DFT results

At the PET-OMAD-S (machine-learned potential) level, RbBrCl₂ (No. 166) ((0001) in-plane biaxial strain of +1%) shows an E(ε) − E(0) of 0.505 meV atom⁻¹ and an average in-plane stress (tensile positive) of 0.263 GPa.
At the PET-OMat-S (machine-learned potential) level, C15 YbPt₂ shows a formation energy per atom of -1.14 eV atom⁻¹.
According to mBEEF, V₂MnRu₃ (No. 123) (remark: not the ground state; doubtful: it includes the strain energy of another functional's geometry) has a formation energy per atom of -0.35 eV atom⁻¹.
At the PET-OMat-S (machine-learned potential) level, Ir₃Cu₂ (No. 166) shows a lowest optical-branch frequency at the BZ center (negative for an imaginary mode) of 46.75 cm-1.
At the PET-OMAD-S (machine-learned potential) level, CdAl₂Te₄ (No. 111) shows an atomic volume of 31.7 A^3/atom.
At the PET-OMat-S (machine-learned potential) level, LiZnCdGaSe₄ (No. 82) ((110) in-plane biaxial strain of +2.25%) shows an atomic volume of 26.0 A^3/atom.
At the PET-OMAD-S (machine-learned potential) level, Cu₂Zn₃Ga₃ (No. 155) shows an elastic stiffness constant C44 of 38.24 GPa, a Hill-averaged Poisson ratio of 0.332, a polycrystalline longitudinal sound velocity of 4.189 km/s, a polycrystalline shear wave velocity of 2.103 km/s and a θD from elastic constants of 289.7 K.
At the r2SCAN level, CrFe₆Ge₆ (No. 191) shows a formation energy per atom of -0.03 eV atom⁻¹.
At the HSE06+D3(BJ) level, Ti₃SSe₅ (No. 8) (cell parameters taken from Sn₃SSe₅) shows a calculated minimum direct band gap of 0.879 eV.
According to r2SCAN, LuAlTa₂N₄O₂ (No. 42) has a formation energy per atom of -1.64 eV atom⁻¹.
According to N12-SX, LaPtAu2 (C2/c) (at 4.5 GPa) has a calculated E_gap of 0.00 eV.
According to r2SCAN, ScHfN (No. 187) has a density of states within about 0.2 eV of the Fermi energy of 0.358 states/eV per atom.
At the PET-OMat-S (machine-learned potential) level, Lu₆PtIn₂ (No. 189) shows an atomic volume of 26.1 A^3/atom.
According to r2SCAN, Nb₂MoCo (No. 123) has a cell length a of 3.195 Å, a cell length c of 6.150 Å, a mass density of 9.014 g/cm^3 and a mean nearest-neighbor separation of 2.725 Å.
At the SevenNet-l3i5 (machine-learned potential) level, TaPt₇ (No. 12) shows a formation energy per atom of -0.42 eV atom⁻¹.
According to HSE06, Hf₂Ti₄PtSb (No. 6) has a formation energy per atom of -0.50 eV atom⁻¹.
According to PBEsol, ZrNiGa (P-62m) has a density of states within about 0.2 eV of the Fermi energy of 0.404 states/eV per atom.
At the HSE06 level, Ag₃PSe₄ (No. 31) ((100) in-plane biaxial strain of +1.6%) (remark: doubtful: this method may have relaxed the cell to another structure than the given one) shows a calculated minimum direct band gap of 1.262 eV, an E(ε) − E(0) of 2.614 meV atom⁻¹ and an average in-plane stress (tensile positive) of 1.060 GPa.
According to PET-OMAD-S (machine-learned potential), Sc₆MoO₁₂ (No. 148) has an elastic stiffness constant C44 of 90.50 GPa, a Hill-averaged Poisson ratio of 0.302, a polycrystalline longitudinal sound velocity of 7.887 km/s, a polycrystalline shear wave velocity of 4.199 km/s and a θD from elastic constants of 625.1 K.
At the PET-OMat-S (machine-learned potential) level, Zr₂Pt₂GaAl (No. 187) (+6.75% [1-100]/[0001] shear strain) shows an E(ε) − E(0) of 9.212 meV atom⁻¹ and a τ_shear of 2.589 GPa.
At the HSE06 level, TeS₂ (tellurium disulfide) (No. 92) shows a strong optical absorption onset E_onset at 10 μm⁻¹ of 2.028 eV, a reflectance at 589 nm of 38.08 %, an optical constant n at 589 nm of 4.097, a k (589 nm) of 0.698, an optical constant n at 193 nm of 1.538 and a k (193 nm) of 1.703.
At the SevenNet-0 (machine-learned potential) level, Lu₂ScAgO₆ (No. 2) shows a formation energy per atom of -2.73 eV atom⁻¹.
According to PBEsol, In₂Ga₂As₃Sb (No. 8) has an atomic volume of 27.0 A^3/atom.
According to r2SCAN, La₂Pt₃Hg₃ (No. 38) ((001) in-plane biaxial strain of -0.8%) has a cell length a of 4.536 Å, a cell length b of 6.118 Å, a cell length c of 13.27 Å, a mass density of 13.21 g/cm^3, a mean nearest-neighbor separation of 2.895 Å and a shortest Pt nearest-neighbour distance of 2.813 Å.
At the PBEsol level, AgGaOS (No. 14) shows a hole eff. mass (directional harmonic avg.) of 0.994 m₀ and a median of the optical transition energies of 5.442 eV.
At the PBEsol level, Ca2Ga2O5 (Ima2) (+2.4% uniaxial strain along [010], other dimensions held) shows a strong optical absorption onset E_onset at 10 μm⁻¹ of 4.181 eV, a reflectance at 589 nm of 12.58 %, an optical constant n at 589 nm of 2.099, a k (589 nm) of 0.000, an optical constant n at 193 nm of 2.389 and a k (193 nm) of 0.821.
At the TASK level, Cu₃TeS₃F (No. 160) shows a hole eff. mass (directional harmonic avg.) of 0.683 m₀.
According to PET-OMat-S (machine-learned potential), RhNiCu₅ (No. 8) has a lowest optical-branch frequency at the BZ center (negative for an imaginary mode) of 94.41 cm-1.
According to PBEsol, KMg4PAs2 (P4/mmm) (at 3 GPa) has a hole eff. mass (directional harmonic avg.) of 0.490 m₀.
At the DD-RSH-CAM level, InSnCrF6 (P3) shows a calculated E_gap of 5.00 eV.
According to r2SCAN-L, TiPt (No. 166) has an atomic volume of 16.0 A^3/atom. Measurements on TiPt (Pm-3m) find a volume of 16.26 Å³/atom (diffraction).
At the PBEsol level, Ti₂CoCuAl₄ (No. 166) ((11-20) in-plane biaxial strain of +0.5%) shows an atomic volume of 14.0 A^3/atom.